Computed values

[DFT-r2SCAN] CuGa2N5Si2 (P-6m2, #187): ΔE_f = -0.52 eV per atom
[DFT-r2SCAN] Mg2Nb3W5 (R-3m): ΔE_f = 0.31 eV per atom
[r²SCAN0] F4NaNd (P3, #143): ΔE_f = -4.09 eV per atom; vs experimental value: F4NaNd (alloy, P-6): formation enthalpy = -2295 kJ/mol, or -3.964 eV/atom (298 K, oxide melt solution calorimetry)
[r²SCAN+U] InO4V2 (I41/amd, #141): ΔE_f = -2.21 eV per atom